[HSE06@PBE] SSeSn (space group Cm): calculated Eg = 1.11 eV [experiment: SSeSn (alloy, P-3m1): band gap 1.59 eV (nanostructure, diffuse reflectance)]
[mBJ] Ag2As2HgMgS6 (space group P1), +1.5% uniaxial strain along [100]: calculated Eg = 2.18 eV